When rock-salt nickel oxide is calculated with DFT-PBE (remark: not the ground state), the magnetic moment per atom is 0.87 μB per atom.

When ordered MgSe0.4Te0.6 (No. 8) is calculated with DFT-PBEsol, the average volume per atom is 30.3 Å³/atom.

When the scandium yttrium nitride Sc5Y2N7 (No. 166) is calculated with PET-OMat-S (machine-learned potential) (remark: without LO-TO splitting), the highest-frequency Γ mode without LO–TO splitting is 612 cm^-1.

When ordered PbS0.375Se0.625 (No. 47) is calculated with DFT-PBEsol, the average volume per atom is 27.4 Å³/atom.

When InGaSbAs (R3m) is calculated with DFT-PBE, the formation enthalpy is -0.17 eV/atom.

We ran r²SCAN+rVV10 on InSbNAs (No. 156) (in the unit cell of InGaNAs) (remark: doubtful) and found that its mean carrier speed at the Fermi energy is 5.097 10⁵ m/s.

When 2H-WSSe (No. 186) (biaxial ε_∥ = -2%, (0001) plane) is calculated with GW (G0W0@PBE), the calculated minimum direct energy gap is 2.347 eV. In experiments on WSSe (alloy, P63/mmc), the optical gap is 1.77 eV (1 layer, micro-photoluminescence peak).

We ran DFT-PBEsol on Hf2ZrGe3N8 (No. 1) (in the unit cell of Hf2ZrSi3N8) and found that its average nearest-neighbor distance is 1.890 Å and its ⟨d_NN⟩ (Ge site, 4-fold coordination) is 1.859 Å.

When Li2Ag3In3 (Cm) (+1.5% biaxial strain in the (001) plane) is calculated with DFT-PBE, the elastic strain energy is 1.949 meV/atom and the average in-plane stress (σ_xx + σ_yy)/2 (tensile > 0) is 1.196 GPa.

When anatase hafnium oxide is calculated with HSE06@PBE, the calculated VBM–CBM gap is 6.30 eV. Measurements on HfO2 (monoclinic, P21/c) find a band gap of 5.8 eV.

When a sheet of NbSeTe (-2% biaxial strain in its plane) is calculated with DFT-r2SCAN, the electron work function is 5.21 eV.

When HfSnSSe3 (No. 156) (biaxial ε_∥ = +1%, (0001) plane) is calculated with r²SCAN+D3(BJ), the direction-averaged hole mass m_h (harmonic mean) is 0.306 m₀, the elastic strain energy is 2.185 meV/atom and the average in-plane stress (σ_xx + σ_yy)/2 (tensile > 0) is 1.438 GPa.